DFT results

Al1 N2 Sc1 (space group I41/amd), (001) surface, 8.4 Å film / RPBE (remark: doubtful: it includes the strain energy of another functional's geometry) / specific surface energy 1.06 J/m^2
La1 O4 Sb1 (space group Pbcn), (010) surface, 6.5 Å film / r2SCAN / ionization energy 5.59 eV
B2 RuAl (space group Pm-3m) / PBE / a-axis length 3.004 angstrom [experimental value: a = 2.992 Å (diffraction)]
Hg2 S4 Se1 Zn3 (space group Imm2) / PBEsol / reciprocal of the direction-averaged inverse hole effective mass 0.173 m_e / polycrystalline shear modulus in the Voigt-Reuss-Hill approximation 24.06 GPa / aggregate Young's modulus Y (VRH) 64.60 GPa / Poisson's ratio (Hill) 0.342 / polycrystalline longitudinal sound velocity 4.083 km s⁻¹
As1 Sb1 (space group R3m), (11-20) surface, 14.2 Å film / r2SCAN / electron affinity (EA) 4.62 eV
Bi3 Sb3 Se4 Te5, 2D sheet / vdW-DF-C09 (remark: doubtful) / ionization energy 5.17 eV
Ag1 Co2 Cu1 (space group Cm), (010) surface, 3.9 Å film / vdW-DF-cx / work function 4.25 eV
O2 Ti1, film with its surfaces parallel to the (100) planes, about 14 Å thick / PBEsol / a-axis length 2.943 angstrom / b-axis length 4.594 angstrom / average nearest-neighbor distance 1.870 angstrom / geometric thickness (center to center of the outermost atoms) 13.42 angstrom
Hf1 O4 Ti1 (space group Pmc21), neutral Hf self-interstitial, 24-atom cell / r2SCAN+rVV10 / net μ_spin per cell 0.000 μB / maximum spin magnetic moment on a single atom 0.393 μB
Ge1 Pb1 S1 Se1 (space group Pmn21), (010) surface, 11.5 Å film / LDA (remark: doubtful: it includes the strain energy of another functional's geometry) / specific surface energy 0.22 J/m^2
Cu, Fe on a lattice site, 1 in 27 / PET-OMat-S (machine-learned potential) / substitution energy 0.74 eV
3C-SiC, (110) surface, 10.9 Å film, hydrogen-capped / HSE06@PBE / ionization energy 5.67 eV
TiSbSe2Te2 (space group Pm) / PBE / calculated bandgap 0.00 eV
Ge2 O8 Si1 Sn1 (space group Pm) / MACE-MPA-0 (machine-learned potential) / heat of formation -1.98 eV per atom
Pt1 Si1 Zr1 (space group Pnma), (001) surface, 11.3 Å film / rev-vdW-DF2 (remark: doubtful: it includes the strain energy of another functional's geometry) / specific surface energy 2.58 J/m^2
Hf1 O4 Zr1 (space group P-4m2), neutral Zr self-interstitial, under -0.75% of biaxial strain in the (001) plane, 24-atom cell, from the pure elements / SevenNet-0 (machine-learned potential) / formation energy E_f 5.71 eV
rock-salt LuBi (space group Fm-3m) / vdW-DF-cx / electronic density of states near the Fermi level (within about 0.2 eV) 0.149 states/eV per atom
Co2 Fe1 Si1 (space group Fm-3m), (110) surface, 6.0 Å film / PBE / magnetic moment per atom 1.22 μB/atom
α′-Ag3In / PBEsol / a-axis length 4.136 angstrom [experimental value: a = 4.144 Å (diffraction)]
Ge1 O4 Sn1 (space group Cmmm) / HSE06@PBE / calculated largest gap near E_F 2.434 eV / calculated E_gap (HOMO-LUMO) 2.434 eV
Bi5 Sb3 Se3 Te3 (space group Cm) / PET-OMAD-S+D3(BJ) (machine-learned potential) / heat of formation -0.17 eV per atom
In1 S1 (space group R3m) / r2SCAN+D3(BJ) / calculated smallest valence-to-conduction band gap at the same k-point 1.129 eV [experimental value: In1 S1 (β, orthorhombic): smallest direct gap = 2.58 eV]
wurtzite AlP (space group P63mc), (11-20) surface, 13.5 Å film / LDA / calculated smallest valence-to-conduction band gap at the same k-point 1.811 eV [experimental value: bulk AlP (zincblende, F-43m): smallest direct gap = 3.62 eV (300 K, excitonic gap, photoluminescence)]
InGaSeTe (space group Cm), sheet, 2 layers / PET-MAD-S 1.6+D3(BJ) (machine-learned potential) / cleaving energy 0.29 J/m^2